NaDyS2 (R-3m) was studied in MACE-MPA-0 (machine-learned potential) (remark: without LO-TO splitting), where its top zone-centre optical mode equals 262 cm-1. Within DFT (r2SCAN), MgIn2Se4 (I422) is found to have a formation energy per atom of -0.67 eV atom⁻¹. In experiments on SiC (R3m), a = 3.073, c = 52.78 Å (21R, 300 K). In experiments on SiC (6H, P63mc), the density is 3.21 g/cm³ (calculated from cell, X-ray). Within DFT (r2SCAN), 21R-SiC is found to have a lattice parameter a of 3.079 Å, a unit cell dimension c of 52.87 Å, a ρ_calc of 3.222 g/cc, a mean NN distance of 1.885 Å, a shortest Si–neighbor distance in the first coordination shell of 1.884 Å and a longest Si–neighbour distance in the first coordination sphere of 1.893 Å. TaTi3Mo4 (Pmmm) was studied in DFT-PBEsol, where its Hill shear modulus equals 33.28 GPa, its VRH Young's modulus equals 94.56 GPa, its VRH Poisson's ratio equals 0.421, its speed of sound (longitudinal, polycrystalline) equals 5.075 km s⁻¹, its polycrystalline shear wave velocity equals 1.877 km s⁻¹ and its θD^el equals 254.1 K. Within HSE12s, AlGaSe5 (I-4) (pressurized to 1.5 GPa) is found to have a calculated Eg^dir of 2.491 eV. Within optB88-vdW, TlCdInBr6 (P312) is found to have a calculated VBM–CBM gap of 2.00 eV. Au2SiSb (R-3m) (in the Au2GeSb lattice) was studied in DFT-PBEsol, where its bulk resistivity × MFP, basal plane equals 8.166 10⁻¹⁶ Ω m² and its c-axis resistivity–mean free path product equals 9.462 10⁻¹⁶ Ω m². Within EAM (force field), Pd5PtAg2 (P2/m) is found to have a compression modulus of 166 GPa. Within DFT (r2SCAN), Mn2OsSi (Pmmm) (+2.4% equibiaxial strain in (100)) (remark: doubtful: the run may have ended in a false, metastable or unconverged electronic or spin state) is found to have a cell volume per atom of 13.3 Å³/atom. Zr8CuRuRh2 (I4/mmm) was studied in vdW-DF3-opt2, where its formation energy per atom equals -0.44 eV atom⁻¹. Hf2MnRh (P4/mmm) was studied in hybrid DFT (HSE06), where its DOS within ~0.2 eV of EF equals 0.216 states/eV per atom and its average band velocity magnitude at EF equals 4.731 10⁵ m/s. Within PBEsol+DMFT, VFeSb (P6_3/mmc) (uniaxial [1-100] strain of -1.5%) is found to have a largest long-lived d-shell local moment in the paramagnetic state of 0.662 Bohr magnetons, a max. d-shell μ_inst of 2.016 Bohr magnetons and a mass enhancement factor of 1.696. As measured, unstrained Cu2O (Pn-3m) has a volume of 12.96 Å³/atom (diffraction). cuprite Cu2O (+1% equibiaxial strain in (110)) was studied in DFT (r2SCAN), where its cell volume per atom equals 12.8 Å³/atom. Experiment gives RuAl2 (Fddd) a band gap of 0.3 eV (polycrystal, 95% dense, Arrhenius fit of resistivity above 500 K). RuAl2 (P4/mmm) was studied in hybrid DFT (HSE06), where its calculated VBM–CBM gap equals 0.00 eV. Pb2Sn2S3Te (Pmmm) was studied in hybrid DFT (HSE06), where its formation energy per atom equals -0.39 eV atom⁻¹. CaCu4Cd (F-43m) was studied in MACE-MPA-0 (machine-learned potential), where its speed of sound (longitudinal, polycrystalline) equals 4.152 km s⁻¹, its polycrystalline shear wave velocity equals 2.169 km s⁻¹ and its θD^el equals 286.4 K. TiCo7 (Fm-3m) was studied in MACE-MPA-0 (machine-learned potential), where its formation energy per atom equals -0.08 eV atom⁻¹. C54 TiSi2 (uniaxial [100] strain of +2.4%) was studied in optB86b-vdW, where its DOS within ~0.2 eV of EF equals 0.368 states/eV per atom. Sb2STeSe (P2/m) was studied in TPSSh (remark: doubtful: it includes the strain energy of another functional's geometry), where its alloy formation enthalpy from the R-3m parent compounds Sb2STe2 and Sb2SSe2 equals 4.600 meV per atom. Al2AsSb (C222) was studied in DFT-PBEsol (remark: doubtful), where its low-frequency dielectric constant equals 12.8. Within DFT (r2SCAN), Ta2NbSiC4 (P3m1) is found to have a DOS within ~0.2 eV of EF of 0.455 states/eV per atom. Within r²SCAN+SOC, La2Zn4AlGa3 (C222) is found to have a cell volume per atom of 19.5 Å³/atom. Within MACE-MPA-0+D3(BJ) (machine-learned potential), GeBiTe2Se (C2) is found to have a formation energy per atom of -0.21 eV atom⁻¹. AgLi2AsS4 (I-42m) was studied in DFT (r2SCAN), where its ρ_calc equals 3.236 g/cc, its mean NN distance equals 2.289 Å, its lattice parameter a equals 5.655 Å, its unit cell dimension c equals 10.43 Å and its average distance from the Li site to its 4 nearest neighbors equals 2.405 Å.